First-principles data

| formula | symmetry | system | theory | remark | result | lab value |
|---|---|---|---|---|---|---|
| NbTiC₂ | P4/mmm | - | GGA-PBEsol | - | lattice constant a 3.102 Å; lattice constant c 4.364 Å; density 6.518 g/cm³; mean distance to the nearest neighbour 2.182 Å | - |
| infinite-layer CoCaO₂ | P4/mmm | -1.6% uniaxial deformation along [100] | rigid-ion Morse (force field) | - | volume 12.1 Å³ per atom | - |
| ordered K₀.₅Li₀.₅BiO₃ | R3 | - | HSE06@PBE | - | calculated smallest direct gap 0.964 eV | - |
| Ag₃InO₂ | Cmce | - | LDA | - | formation energy -0.23 eV per atom | - |
| CaH₂ | Fm-3m | under an applied pressure of 16 GPa | PBE+D3(BJ) | - | enthalpy relative to the P42/mnm structure -255.4 meV/atom | - |
| Pt₂Si | P6₃/mmc | under an applied pressure of 8 GPa | r²SCAN+rVV10 | - | volume 14.2 Å³ per atom | Pt2Si (I4/mmm) at ambient pressure: volume 15.49 Å³/atom (diffraction) |
| ordered Sn₀.₅Ge₀.₅O | P4/nmm | +1.5% biaxial (001) strain at constant perpendicular cell length | rev-vdW-DF2 | - | energy relative to the unstrained cell 3.799 meV/atom; mean in-plane stress, positive in tension 2.760 GPa | - |
| NbZr₂HfO₈ | P-4m2 | - | GGA-PBE | doubtful: it includes the strain energy of another functional's geometry | formation energy -3.27 eV per atom | - |
| ZrSiC₂ | P6₃mc | - | GGA-PBEsol | - | volume 13.1 Å³ per atom | - |
| Au₂SiP₂ | Cmcm | under an applied pressure of 1.5 GPa | LDA | - | density of states within about 0.2 eV of the Fermi level 0.308 states/eV per atom | - |
| ordered AsGa₀.₅Al₀.₅N₂ | P3m1 | - | SevenNet-l3i5 (machine-learned potential) | doubtful: it relaxed to a cell whose proportions differ from the given one's by over 8% | formation energy -0.12 eV per atom | - |
| Al₃Rh | Pm-3m | - | GGA-PBE | - | bulk modulus 138 GPa | - |
| ordered SrZr₀.₅Ti₀.₅O₃ | I4/m | - | SevenNet-0 (machine-learned potential) | - | formation energy -3.22 eV per atom | - |
| Al4O5 | Cmcm | - | GGA-PBE | - | density 3.499 g/cm³; mean distance to the nearest neighbour 1.878 Å; lattice constant a 2.806 Å; lattice constant b 10.28 Å; lattice constant c 12.37 Å; mean distance from the Al site to its first shell of neighbours 2.067 Å | - |
| wurtzite CuH | - | - | r²SCAN | - | volume 8.0 Å³ per atom | volume 8.36 Å³/atom (diffraction) |
| TiSc₃N₄ | Pm-3m | (110) plane strained biaxially by +0.75% | GGA-PBE | - | density of states within about 0.2 eV of the Fermi level 0.172 states/eV per atom; energy relative to the unstrained cell 1.748 meV/atom; mean in-plane stress, positive in tension 3.603 GPa | - |